## goethite (HFeO2) (space group Pnma, orthorhombic), +1.5% [100] uniaxial strain, lateral dimensions fixed
DFT-PBE results
average nearest-neighbour interatomic distance: 1.437 Å
minimum distance from Fe to its nearest neighbors: 1.888 Å
largest Fe–ligand distance in the first coordination shell: 2.192 Å

## Hf3Ti2Ga3 (space group P63/mcm, hexagonal), biaxially strained by -1.6% in the (0001) plane
DFT-PBEsol results
εzz (z normal to the (0001) plane): 0.842 %

## Hf2GaAl (space group Cmmm), +2% biaxial strain in the (010) plane
DFT (LDA) results
remark: doubtful
Fermi velocity averaged over the Fermi surface: 4.331 10⁵ m/s

## α-HgS
PET-MAD-S 1.6+D3(BJ) (machine-learned potential) results
mean atomic volume: 23.9 A^3/atom
measured: volume 23.55 Å³/atom (diffraction)

## ordered AlP0.75As0.25 (space group R3m, rhombohedral), +4.5% shear, axes [0001] and [11-20]
PBE+D3(BJ) results
CBM effective mass: 0.34 mₑ

## Ta4PBr (space group P4mm, tetragonal)
MACE-MPA-0 (machine-learned potential) results
Voigt–Reuss–Hill shear modulus: 33.64 GPa
E_VRH: 84.78 GPa
elastic tensor component C11: 173.1 GPa
elastic tensor component C12: 52.69 GPa
elastic tensor component C13: 31.39 GPa
elastic tensor component C33: 52.01 GPa

## GaB5N4As2 (space group P3m1, trigonal), external pressure of 4 GPa
GFN1-xTB (tight binding) results
mean atomic volume: 10.2 A^3/atom

## Bi5SbTe9, isolated sheet, biaxial strain ε∥ = +0.5%
PBEsol+D3(BJ) results
CBM effective mass: 0.09 mₑ

## B2 CoTi (space group Pm-3m)
SCAN results
DOS within ~0.2 eV of EF: 0.552 states/eV per atom
Fermi velocity averaged over the Fermi surface: 4.486 10⁵ m/s
spin polarization around the Fermi energy: 55.75 %
largest single-site spin moment (m_max): 1.380 Bohr magnetons

## TiNiCuCd (space group P4mm)
DFT (LDA) results
DOS within ~0.2 eV of EF: 0.490 states/eV per atom
Fermi velocity averaged over the Fermi surface: 4.112 10⁵ m/s

## AgCuAl (space group P3m1, trigonal), [0001] axis strained uniaxially by +2.4%
DFT-PBEsol results
remark: doubtful
E(ε) − E(0): 3.941 meV atom⁻¹

## Hf5ZrN6 (space group P2/m, monoclinic), [010] axis strained uniaxially by +0.5%
DFT (r2SCAN) results
mean atomic volume: 11.6 A^3/atom

## AlIn3Sb2Bi2 (space group Fmm2, orthorhombic), [010] axis strained uniaxially by +1%
MACE-MPA-0 (machine-learned potential) results
E(ε) − E(0): 0.169 meV atom⁻¹
tension-positive uniaxial stress: 0.171 GPa

## Sr2TiRuO6 (space group I4/m, tetragonal), lattice fixed to that of Sr2HfRuO6
r2SCAN+rVV10 results
magnetic moment: 0.20 μB per atom

## B1 RbBr
DFT-PBEsol results
remark: without LO-TO splitting
maximum zone-center phonon frequency (no LO-TO splitting): 85 1/cm
measured: RbBr (Fm-3m): highest zone-centre phonon 88 cm⁻¹ (film, far-infrared transmission)

## L12 Fe3Pt
DFT (LDA) results
DOS within ~0.2 eV of EF: 1.474 states/eV per atom
largest single-site spin moment (m_max): 0.000 Bohr magnetons
measured: ordered moment 2.7 μB (for Fe)